Simulation summary

Crystal; Space group; Case; Theory; Remark; Atomic volume [Å³/atom]; experiment
SrCd4Mg; P4/mmm; -; GGA-PBEsol; -; 24; -
CH₃N₃O₂Se; No. 2; -0.8% biaxial strain in the (010) plane; rVV10; -; 12; -
Ti₂TaCu₆; No. 191; -; r²SCAN; -; 13; -
Sc₄SnSe₃; No. 65; -; CHGNet 0.3.0 (machine-learned potential); -; 22; -
FeCo₄In₅; No. 123; -; GGA-PBEsol; -; 15; -
W₃Ti₂Si₂C₇; No. 160; +2% uniaxial strain along [0001]; PET-OMat-S (machine-learned potential); -; 12; -
PdPb₃P₄; No. 121; -; SevenNet-l3i5 (machine-learned potential); -; 27; -
BaSiAs₂O₈; No. 12; -; GGA-PBEsol; -; 13; -
YLu₂Cu₃; No. 123; -; r²SCAN; -; 20; -
ScPt₅Sb; No. 123; +2.4% uniaxial strain along [100]; HSE; -; 17; -
Rb₂TeBr₂Cl₂I₂; No. 12; -; HSE; -; 39; -
lithium hexafluorohafnate (Li₂HfF₆); No. 162; at 3 GPa; vdW-DF3-opt2; -; 11; Li2HfF6 (P-31m) at ambient pressure: volume = 11.06 Å³/atom (293 K, diffraction)
BaSr5O6; C2/m; -; rigid-ion Morse (force field); -; 18; -
NiOF3; C2/m; -; r²SCAN+rVV10; -; 12; -
GePBr; P63mc; at 1 GPa; CHGNet 0.3.0+D3(BJ) (machine-learned potential); -; 22; -
Fe3GaSn2; P6/mmm; -; GGA-PBEsol; not the ground state; 16; -
Sc₄CdCu₂Zn; No. 166; -1.5% biaxial strain in the (0001) plane; GGA-PBEsol; -; 18; -
Mg2Sc3MnS8; R-3m; at 1 GPa; PET-OMat-S (machine-learned potential); -; 21; -
Y2RePt3Si4; P-4m2; -; SevenNet-0 (machine-learned potential); -; 17; -
C₃Cl₃BrN₂S₃; No. 11; -; r²SCAN+D3(BJ)+SOC; -; 21; -
Ir2Ni; P-3m1; +1.5% biaxial strain in the (11-20) plane; N12; -; 13; -
zirconium disilicide (ZrSi₂); No. 63; +2.25% uniaxial strain along [100]; r²SCAN; -; 17; unstrained ZrSi2 (Cmcm): volume = 16.71 Å³/atom (diffraction)
Mg4Zn3CdSe8; C2; +1.5% uniaxial strain along [001]; HSE; -; 26; -
Ba₂Zn₂GeSn; No. 187; -1.5% uniaxial strain along [0001]; r²SCAN; -; 30; -
IBr₃; No. 2; -; HSE06+D3; -; 39; -
Mg₂Y₂Rh₄SnSi₃; No. 2; P-1 order with 42% unlike pairs; GGA-PBEsol; -; 17; -
LuSF; No. 129; -; B3PW91; -; 16; LuSF (R-3m): volume = 18.72 Å³/atom (diffraction)
Pb₃SnMgTe₅; No. 160; -2% uniaxial strain along [11-20]; GGA-PBEsol; -; 31; -
Pb₄SSe₂Te; No. 22; -1.5% biaxial strain in the (110) plane; GGA-PBEsol; doubtful: it relaxed to a cell whose proportions differ from the given one's by over 8%; 29; -
LaCdGa₂Al₄; No. 123; -; PBEsol+D3; -; 20; -
PdPtNi4B2; Amm2; -; GGA-PBEsol; -; 10; -
ScNbO4; Cmmm; +1.6% uniaxial strain along [100]; DFT-LDA; -; 12; -